NaY2FeO6 (R-3), +1.5% uniaxial strain along [0001] | HSE06 | net magnetic moment μ: 0.3 μ_B/atom
CrVS<sub>4</sub> (#187), shear strain of +6.75% between the [11-20] and [0001] directions | r²SCAN | net magnetic moment μ: 0.2 μ_B/atom
ordered MnS<sub>0.5</sub>Te<sub>0.5</sub> (#156) | HSEsol (remark: not the ground state) | net magnetic moment μ: 2.5 μ_B/atom
BaCaV2O7 (Immm) | PBE+U | net magnetic moment μ: 0.0 μ_B/atom
PdCo2Ni (P21/m) | GGA-PBEsol | net magnetic moment μ: 1.1 μ_B/atom
PbBiFeTiO6 (Imm2), +1% biaxial strain in the (001) plane | r²SCAN | net magnetic moment μ: 0.5 μ_B/atom
WCrCN (#119), under 6 GPa | r²SCAN | net magnetic moment μ: 0.6 μ_B/atom
ZrFe<sub>6</sub>Si<sub>6</sub> (#65), +2.25% [1-100] uniaxial strain | r²SCAN | net magnetic moment μ: 0.0 μ_B/atom
CsVO<sub>2</sub> (#64) | r²SCAN | net magnetic moment μ: 0.5 μ_B/atom
LiCdCoF<sub>6</sub> (#163), opposite spins on successive (0001) layers | GGA-PBE | net magnetic moment μ: 0.0 μ_B/atom
Cd<sub>2</sub>MnOF<sub>4</sub> (#63) | r²SCAN | net magnetic moment μ: 0.6 μ_B/atom
Co<sub>4</sub>InBi (#187) | SCAN | net magnetic moment μ: 0.9 μ_B/atom
CoCuAl<sub>2</sub> (#99) | GGA-PBE | net magnetic moment μ: 0.1 μ_B/atom
CoFe (#166) | GGA-PBEsol | net magnetic moment μ: 2.0 μ_B/atom [lab value: CoFe (CsCl type (B2), Pm-3m): saturation moment per atom = 2.35 μB (atomically ordered)]
CrNbTe<sub>4</sub>, 2D form, in-plane strain: +4%, biaxial | GGA-PBEsol | net magnetic moment μ: 0.4 μ_B/atom
Be3Ti (R-3m), +2.4% uniaxial strain along [11-20] | GGA-PBEsol | net magnetic moment μ: 0.2 μ_B/atom
Fe<sub>6</sub>MoO<sub>12</sub> (#1) | r²SCAN | net magnetic moment μ: 0.0 μ_B/atom
WReS<sub>4</sub> (#187), under 2 GPa | rev-vdW-DF2 | net magnetic moment μ: 0.0 μ_B/atom
FeCoNi (P3m1) | r2SCAN+rVV10 | net magnetic moment μ: 1.7 μ_B/atom [lab value: Fe0.333Co0.333Ni0.333 (alloy, Fm-3m): saturation moment per atom = 1.702 μB (5 K, SQUID magnetometry)]
MnFe2Si (Fm-3m) | WC | net magnetic moment μ: 0.8 μ_B/atom [lab value: saturation moment per atom = 0.44 μB (L21, spontaneous magnetisation at 4.2 or 5 K)]
FeNi (#221) | rev-vdW-DF2 | net magnetic moment μ: 1.7 μ_B/atom [lab value: Fe0.5Ni0.5 (alloy, Fm-3m): saturation moment per atom = 1.65 μB (magnetisation)]
FeCo<sub>3</sub>PdNi<sub>3</sub> (#115), -1.2% [001] uniaxial strain | PW91 | net magnetic moment μ: 1.2 μ_B/atom
Tl<sub>3</sub>NiF<sub>6</sub> (#225) | r²SCAN | net magnetic moment μ: 0.1 μ_B/atom
CrTiCN (#8), shear strain of +2.4% between the [001] and [010] directions | GGA-PBE | net magnetic moment μ: 0.0 μ_B/atom